We ran rev-vdW-DF2 on MgLaCuAsP in Cm (remark: doubtful: it includes the strain energy of another functional's geometry) and found that its E_form is -0.91 eV atom⁻¹.
We ran SOGGA on VZnCd2In3 in C2/m and found that its D(E) averaged from about 0.2 eV below to about 0.2 eV above E_F is 0.380 states/eV per atom.
We ran HSE06 on Na2Ta2Se3S in P3m1 (+2% biaxial strain in the (0001) plane) and found that its atomic volume is 19.9 Å3/atom.
We ran rigid-ion Morse (force field) on Ca3Sc2O6 in I4/mmm (remark: without LO-TO splitting) and found that its highest Γ-point phonon frequency is 844 cm^-1.
We ran MS-B86bl on TiCrP in P-62m (+2.4% biaxial strain in the (0001) plane) and found that its atomic volume is 13.1 Å3/atom. Experiment gives unstrained TiCrP (P-62m) a volume of 12.96 Å³/atom (diffraction).
We ran PBEsol on LiRhCo2C in P4/mmm and found that its net spin moment is 0.38 μ_B/atom.
We ran HSE06 on MgTiO3 in R32 (R32 order with 75% unlike pairs) and found that its configurational energy relative to the ordered R-3 structure containing 25% unlike pairs is 55.54 meV/atom.
When Hf2InN in R-3m is calculated with r2SCAN, the cell parameter a is 3.219 Å, the cell parameter along the c axis is 22.29 Å, the mass density is 12.10 g/cm³, the mean nearest-neighbour distance is 2.451 Å, the minimum first-shell distance around N is 2.239 Å and the distance from nitrogen to the furthest atom in its first coordination sphere is 2.239 Å.
When Nb2NiAs in P2_1/m is calculated with r2SCAN, the D(E) averaged from about 0.2 eV below to about 0.2 eV above E_F is 0.587 states/eV per atom, the polycrystalline shear modulus in the Voigt-Reuss-Hill approximation is 94.37 GPa, the VRH-averaged elastic modulus E is 245.6 GPa, the Poisson's ratio (Hill) is 0.301, the speed of sound (longitudinal, polycrystalline) is 6.201 km s⁻¹ and the v_t (polycrystal) is 3.307 km s⁻¹.
We ran rev-vdW-DF2 on In5SbS4Te5 in P3m1 (lattice parameters set to Bi5SbS4Te5 values) and found that its D(E) averaged from about 0.4 eV below to about 0.4 eV above E_F is 0.364 states/eV per atom.
When Hf2NbSb in P4/mmm is calculated with rSCAN, the calculated band gap E_g is 0.00 eV.
When ZrAg3 in P4/nmm is calculated with PBEsol, the D(E) averaged from about 0.2 eV below to about 0.2 eV above E_F is 0.472 states/eV per atom.
We ran PET-OMAD-S (machine-learned potential) on PbHfO3 in I4/mcm and found that its atomic volume is 13.7 Å3/atom. Measurements on PbHfO3 (Pbam) find a volume of 13.97 Å³/atom (diffraction).
We ran HSE06 on SnGePb4 in P-3m1 (2 GPa) and found that its D(E) averaged from about 0.4 eV below to about 0.4 eV above E_F is 0.188 states/eV per atom.
We ran optPBE-vdW on NiAg2Al3 in P3m1 and found that its D(E) averaged from about 0.2 eV below to about 0.2 eV above E_F is 0.404 states/eV per atom.
We ran HSEsol on MgHg2SeTe2 in Immm (lattice parameters set to MgCd2SeTe2 values) and found that its calculated band gap E_g is 0.00 eV.
When Pb2Mg2S3Se in R3m is calculated with r2SCAN, the m_h* (harmonic average over directions) is 0.332 m_e.
When Zr3TaMo8 in R3m is calculated with HSE06, the calculated band gap E_g is 0.00 eV.
We ran r2SCAN on a 2D form of InGa2TeSe2 (+3% in-plane uniaxial strain perpendicular to the shortest lattice vector) and found that its electron band mass is 0.17 m_e.
We ran LDA on HfFe4Zr in F-43m (uniaxially strained by +2% along [001], zero transverse strain) and found that its net spin moment is 0.84 μ_B/atom.
We ran PBEsol on RbK2Ag3C6 in C2/m and found that its E_form is 0.43 eV atom⁻¹.
We ran r2SCAN on MgV2O5 in Cmcm (+3.38% shear strain between [001] and [100]) and found that its largest on-site spin moment is 1.023 μB, its energy difference ΔE with respect to the unstrained lattice is 3.995 meV/atom and its shear stress component is 2.986 GPa.
When MoPtSe3Te in Cm (1.5 GPa) is calculated with r2SCAN+rVV10, the atomic volume is 21.7 Å3/atom.
When Mg2AuAlTe4 in I-42m (lattice parameters set to Mg2AgAlTe4 values) is calculated with MACE-MPA-0 (machine-learned potential), the elastic stiffness coefficient c44 is 16.22 GPa, the Poisson's ratio (Hill) is 0.361, the speed of sound (longitudinal, polycrystalline) is 3.342 km s⁻¹, the v_t (polycrystal) is 1.558 km s⁻¹ and the θ_D from the mean sound velocity is 162.8 K.
When KZnInCl6 in P312 is calculated with SevenNet-0 (machine-learned potential), the softest optical mode frequency at q = 0 (negative if unstable) is 56.64 cm^-1.
When Al4Zr2C5 in R-3m (uniaxially strained by +0.5% along [1-100]) is calculated with LDA, the D(E) averaged from about 0.4 eV below to about 0.4 eV above E_F is 0.174 states/eV per atom.
We ran PET-OMat-S (machine-learned potential) on InBSb2 in R3m and found that its softest optical mode frequency at q = 0 (negative if unstable) is 35.72 cm^-1.
We ran HSE12+SOC on NbW2Ge2Si4 in Fmm2 (uniaxially strained by -2.25% along [010]) and found that its D(E) averaged from about 0.2 eV below to about 0.2 eV above E_F is 0.220 states/eV per atom.
When Sn2TiO4 in P4_2/mbc (+4.5% biaxial strain in (001), no Poisson relaxation) is calculated with PBE0, the calculated direct band gap is 3.027 eV. When unstrained Sn2TiO4 (P42/mbc) is measured, the band gap is 1.5 eV (powder, surface photovoltage spectroscopy).
We ran HSE06 on PtPdNiSi3 in Pm (remark: doubtful: it includes the strain energy of another functional's geometry) and found that its E_form is -0.58 eV atom⁻¹.
When ZnAc2O4 in I4/mmm ((001) biaxial strain, ε = -0.5%) is calculated with PBEsol, the calculated band gap E_g is 0.64 eV.
We ran r2SCAN on Ca2Pd3AgSn4 in P-4m2 and found that its E_form is -0.59 eV atom⁻¹.